At the r2SCAN level, FeScGe (space group P31m, No. 157) shows a mean density of states in a window of roughly ±0.4 eV centred on E_F of 0.545 states/eV per atom, a spin polarization ratio near the Fermi energy of -32.95 % and a largest local magnetic moment (spin contribution) of 2.921 μB. In experiments on FeScGe (hexagonal Fe2P-type, P-62m), the ordered moment is 0.53 μB (single crystal, for Fe, 4 K, single-crystal neutron diffraction). At the PBE level, PdBeF6 (space group R-3, No. 148) (remark: without LO-TO splitting) shows an ω_max(Γ) of 571 1/cm. According to PBE, Pb3SrS2Se2 (space group R-3m, No. 166) has a computed maximum bandgap in the neighbourhood of the Fermi energy of 0.842 eV and a computed HOMO-LUMO gap of 0.842 eV. At the PBE level, Sn_Si in C54 TiSi2 (space group Fddd, No. 70) (under +2.4% of biaxial strain in the (001) plane, 1 in 24) shows a unit cell dimension a of 4.919 Å, a lattice parameter b of 8.463 Å, a lattice constant c of 8.576 Å, a ⟨d⟩ from the doped site to its 10 NNs of 2.810 Å and a relative change in volume per atom of 0.769 %. According to PBEsol, L21 SnCo2Ti has a mean density of states in a window of roughly ±0.4 eV centred on E_F of 0.523 states/eV per atom and a largest local magnetic moment (spin contribution) of 1.013 μB. In the lab, SnCo2Ti (Fm-3m) shows an ordered moment of 1.03 μB (for Co, Moment per Co). According to PBEsol, Zn2CdMgS4 (space group P3m1, No. 156) has an elastic stiffness c13 of 45.82 GPa, an elastic stiffness c33 of 120.6 GPa and an elastic stiffness c44 of 19.52 GPa. According to PBE0@PBE, tetragonal SiS2(110) surface (17.1 Å film) has a computed E_g^dir of 4.269 eV. At the PBEsol level, Zn2Cd2S3Se (space group Pm, No. 6) (remark: doubtful) shows an ε(0) of 10.